Calculated properties

Crystal & Space group & System & Method & Remark & Result & lab value \\
\hline
LaNiGa3 & I4mm & - & SOGGA & without LO-TO splitting & highest phonon wavenumber at q = 0 (without LO–TO splitting) 256 cm^-1 & - \\
BeZn3Se3Te & R3m & - & vdW-DF3-opt2 & - & enthalpy of formation -0.56 eV per atom & - \\
ScZrSnN & P-6m2 & - & HISS & - & calculated Eg 0.00 eV & - \\
NaScSe2 & R-3m & - & PET-OMAD-S (machine-learned potential) & - & enthalpy of formation -1.59 eV per atom & - \\
MgAl5 & P-6m2 & - & MACE-MPA-0 (machine-learned potential) & - & enthalpy of formation 0.04 eV per atom & - \\
InAuSn & F-43m & on the lattice of InNiSn & r2SCAN & - & room-temperature resistivity 9.2 uOhm cm & - \\
TaB2 (tantalum diboride) & Pmmn & - & RPA@r2SCAN & - & enthalpy of formation -0.31 eV per atom & TaB2 (hexagonal, P6/mmm): formation enthalpy = -209.3 kJ/mol \\
SnGe2Se6 & C2/c & - & OFR2 & doubtful: it includes the strain energy of another functional's geometry & enthalpy of formation -0.24 eV per atom & - \\
bixbyite aluminium oxide & Ia-3 & - & HSE06 & - & calculated Eg 7.37 eV & Al2O3 (phase not stated): band gap = 8.7 eV (approximate value) \\
Zn2ScPd3 & P4/mmm & - & HSE06 & - & calculated Eg 0.00 eV & - \\
B2PSb & R3m & - & r2SCAN & - & atomic volume 14.8 A^3/atom & - \\
HfVSe2Te2 & P2/m & - & r2SCAN+D3(BJ)+SOC & - & calculated Eg 0.00 eV & - \\
AgAlS2 (silver aluminum disulfide) & R3m & - & v2-sregTM & - & calculated Eg 1.95 eV & AgAlS2 (I-42d): band gap = 3.13 eV (single crystal, room-temperature gap) \\
Mg2SiO4 (magnesium orthosilicate) & P-3m1 & - & SOGGA & - & atomic volume 10.4 A^3/atom & Mg2SiO4 (Pnma): volume = 10.37 Å³/atom (diffraction) \\
La3AlO & P4/mmm & - & r2SCAN & - & enthalpy of formation -1.33 eV per atom & - \\
RbK2NaBr4 & P2/m & cell parameters taken from RbK2NaI4 & HSE06 & - & calculated Eg 4.82 eV & - \\
Y2BiTe & R-3m & - & HSE06 & - & density of states within about 0.2 eV of the Fermi energy 0.354 states/eV per atom; avg. Fermi velocity vF 7.165 10⁵ m/s & - \\
GaAl2P2Sb & Imm2 & - & LAK & - & calculated Eg 1.29 eV & - \\
InGa3PSb3 & R3m & - & PBEsol & - & atomic volume 27.7 A^3/atom & - \\
Ir2AlSi & Fm-3m & - & r2SCAN+rVV10 & - & density of states within about 0.2 eV of the Fermi energy 1.014 states/eV per atom; avg. Fermi velocity vF 2.806 10⁵ m/s & - \\
BeCdSe2 & Pmn21 & - & r2SCAN & - & calculated Eg 1.93 eV & - \\
B2 rhodium aluminide & - & biaxially strained by -2% in the (111) plane & AM05+SOC & - & density of states within about 0.2 eV of the Fermi energy 0.275 states/eV per atom; avg. Fermi velocity vF 5.592 10⁵ m/s & - \\
Cu3AgGe2S4Te2 & P1 & - & MACE-MPA-0 (machine-learned potential) & - & B0 50 GPa & - \\
Au3BiSe4 & C2/m & - & r2SCAN & - & calculated Eg 0.00 eV & - \\